Simulation summary

TaOTe in Cmmm was studied in LDA, where its mean density of states in a window of roughly ±0.2 eV centred on EF equals 0.644 states/eV per atom. SnSi2Ge3 in I-4m2 (+3% equibiaxial strain in (001)) was studied in PET-OMat-S (machine-learned potential) (remark: without LO-TO splitting), where its maximum zone-center phonon frequency (no LO-TO splitting) equals 354 cm⁻¹. Within r2SCAN, AlSb in Pmmn (+0.8% equibiaxial strain in (100)) (remark: doubtful) is found to have an atomic volume of 23.7 Å³/atom. As measured, unstrained AlSb (F-43m) has a volume of 28.86 Å³/atom (diffraction). LiH2N in I-4 was studied in vdW-DF-C09, where its ΔEf equals -0.67 eV atom⁻¹. In the lab, it shows a formation enthalpy of -182 kJ/mol, or -0.472 eV/atom (tetragonal, 298 K).